Computed values

At the r²SCAN+D3(BJ) level, ordered Ta<sub>0.5</sub>Nb<sub>0.5</sub>WS<sub>0.5</sub>Se<sub>3.5</sub> [Pm] shows a mean interatomic distance between niobium and its 6 nearest neighbouring atoms of 2.579 angstrom and a mean interatomic distance between tantalum and its 6 nearest neighbouring atoms of 2.569 angstrom.
At the PET-OMAD-S (machine-learned potential) level, gallium antimonide-I shows a shear modulus (VRH average) of 26.31 GPa, an E<sub>VRH</sub> of 66.75 GPa, an elastic stiffness c11 of 71.02 GPa, an elastic stiffness c12 of 36.55 GPa, an elastic stiffness c44 of 34.94 GPa and an isotropic Poisson ratio (VRH) of 0.268. Experimentally, it has a shear modulus of 34.2 GPa (isotropic average of measured elastic constants), a Young's modulus of 88 GPa (zincblende, isotropic polycrystal average), a C11 of 88.5 GPa (cubic, 298 K), a C12 of 40.4 GPa (ZnS type, single crystal, adiabatic), a C44 of 43.3 GPa (cubic, 298 K) and a Poisson's ratio of 0.31 (zincblende).
According to DFT-PBEsol, Sn3SiGe4 [P-43m] has a bulk elastic modulus of 59 GPa.
According to DFT-PBEsol, Fe substituting for Zr in cubic BaZrO3 [Pm-3m] (1 in 8) has a lattice parameter a of 4.150 angstrom, an average distance from the dopant site to its 6 nearest neighbors of 1.999 angstrom and a relative change in volume per atom of -2.220 %.
At the PBE+U level, Cu2InAlO4 [P-3m1] shows a theoretical largest spacing between adjacent energy levels near the Fermi level of 0.974 eV and a theoretical HOMO-LUMO energy gap ΔE<sub>HL</sub> of 0.974 eV.
At the DFT-r2SCAN level, a neutral Zn monovacancy (V<sub>Zn</sub>) in ordered Cd<sub>0.5</sub>Zn<sub>0.5</sub>S<sub>0.5</sub>Se<sub>0.5</sub> [Pmm2] (supercell of 32 atoms) (remark: doubtful: the moment doesn't fit the electron count, so bands are partly filled on this k-mesh) shows a total spin moment per cell of 0.524 μB and a maximum site-projected spin moment of 0.054 μB.
At the DFT-r2SCAN level, 3R-niobium diselenide shows an average DOS within approximately ±0.2 eV of the Fermi level of 0.846 states/eV per atom and a mean Fermi speed of 2.615 10⁵ m/s.
According to SCAN, a 2D form of ordered Hf<sub>0.5</sub>Zr<sub>0.25</sub>Ti<sub>0.25</sub>NBr [Fmm2] (2-layer slab) has a directionally averaged hole effective mass (harmonic mean) of 0.390 m0.
According to DFT-PBEsol, Ga<sub>2</sub>AsCl (100) [Pmn2<sub>1</sub>] (film thickness 7.9 Å) has a vertical distance between the film's topmost and bottommost nuclei of 6.921 angstrom.
According to DFT-PBEsol, a neutral S monovacancy (V<sub>S</sub>) in a sheet of HfS<sub>2</sub> (hafnium disulfide) (supercell of 36 atoms) has a work function φ of 4.99 eV.
According to DFT-PBEsol, a 2D form of AlB<sub>3</sub>N<sub>4</sub> has a VBM depth below vacuum of 5.66 eV.
At the HSE06@PBE level, corundum-type indium oxide (0001) [R-3c] (film thickness 12.1 Å) shows a theoretical band-gap energy of 2.71 eV. When bulk In2O3 (corundum (α), R-3c) is measured, the optical gap is 3.7 eV.